Calculated properties

trigonal Te in P3121 by DFT-LDA (remark: without LO-TO splitting) => highest zone-center phonon 124 cm-1 [observed: highest zone-centre phonon = 141 cm⁻¹ (Raman at room temperature)]
AgCuAl2 in P-3m1 by GGA-PBEsol (remark: without LO-TO splitting) => highest zone-center phonon 276 cm-1
KLaPt₂Sb₂ in Pmm2, orthorhombic by PET-OMat-S (machine-learned potential) (remark: without LO-TO splitting) => highest zone-center phonon 185 cm-1
ZrCrNbN3 in Imm2 by MACE-MPA-0 (machine-learned potential) (remark: without LO-TO splitting) => highest zone-center phonon 472 cm-1
B3P2Sb in P3m1 by PET-OMat-S (machine-learned potential) (remark: without LO-TO splitting) => highest zone-center phonon 776 cm-1
RuAl₂ in I4/mmm, tetragonal, -1.5% [100] uniaxial strain, lateral dimensions fixed by GGA-PBEsol (remark: without LO-TO splitting) => highest zone-center phonon 458 cm-1
CuPtNiAl₃ in Amm2, orthorhombic by PET-OMat-S (machine-learned potential) (remark: without LO-TO splitting) => highest zone-center phonon 334 cm-1
W₂MoSi₆ in C222, orthorhombic, (010) biaxial strain, ε = -2% by PET-OMAD-S (machine-learned potential) (remark: without LO-TO splitting) => highest zone-center phonon 442 cm-1